Calculated properties

DFT-PBEsol gives Cu2CoGa [Fm-3m] a magnetic moment of 0.16 μ_B/atom. PBE+U predicts that SrV3O6 [R3m] has a magnetic moment of 0.50 μ_B/atom. DFT-r2SCAN gives RbZnCoF6 [Imma] a magnetic moment of 0.00 μ_B/atom. DFT-PBE predicts that Cr2NiCAs [Amm2] has a magnetic moment of 0.00 μ_B/atom. revPBE gives NiHfO3 [R3c] (at the lattice parameters of NiTiO3) a magnetic moment of 0.00 μ_B/atom. DFT-r2SCAN gives RbFeZr2O6 [Amm2] (remark: not the ground state) a magnetic moment of 0.50 μ_B/atom. PBE+U gives KNiN3O9 [P-6c2] a magnetic moment of 0.00 μ_B/atom. DFT-r2SCAN gives Hg2CuTi-type Ti2CoSi (+2% biaxial strain parallel to (001)) a magnetic moment of 0.75 μ_B/atom. DFT-r2SCAN gives RbFeBr4 [P4/mmm] a magnetic moment of 0.00 μ_B/atom. DFT-PBE predicts that InVSe4 [P2_1/c] (AFM, alternating (001) planes) has a magnetic moment of 0.00 μ_B/atom. DFT-PBE gives WMo2ReS8 [P3m1] (-1% biaxial strain in the (0001) plane) a magnetic moment of 0.00 μ_B/atom. rVV10 gives CsLiCuF4 [P4/mmm] a magnetic moment of 0.14 μ_B/atom. DFT-PBEsol gives NiMn [P4/mmm] a magnetic moment of 0.00 μ_B/atom. PBE+U predicts that LaFeTi2O6 [I-42m] has a magnetic moment of 0.38 μ_B/atom. DFT-PBE predicts that MgMn5S3Se3 [P3m1] has a magnetic moment of 2.08 μ_B/atom. revPBE predicts that Ba2LaIrO6 [R-3] (-2.4% biaxial strain in the (0001) plane) has a magnetic moment of 0.20 μ_B/atom. DFT-PBE gives LaYV2O6 [P-3m1] (spins ferromagnetic) a magnetic moment of 0.37 μ_B/atom. DFT-PBEsol gives Co2Pd [P-3m1] a magnetic moment of 1.24 μ_B/atom. r2SCAN+rVV10 predicts that VMoTe4 [P-6m2] has a magnetic moment of 0.17 μ_B/atom. DFT (LDA) predicts that tetrataenite (FeNi) has a magnetic moment of 1.53 μ_B/atom. Measurements on Fe0.5Ni0.5 (alloy, Fm-3m) find a saturation moment per atom of 1.65 μB (magnetisation). DFT-PBE predicts that TiVO4 [P-42_1m] (+1.5% biaxial strain parallel to (001)) has a magnetic moment of 0.17 μ_B/atom. DFT (LDA) gives NiAs-type CrTe [P63/mmc] (+2.4% biaxial strain in the (11-20) plane) a magnetic moment of 1.84 μ_B/atom. In the lab, unstrained CrTe (P63/mmc) shows a saturation moment per atom of 1.2 μB (extrapolated to 0 K). PBE+U predicts that NaCoTaO4 [P4322] has a magnetic moment of 0.00 μ_B/atom. DFT (LDA) gives Co2Cu2InTl [P-6m2] a magnetic moment of 0.37 μ_B/atom.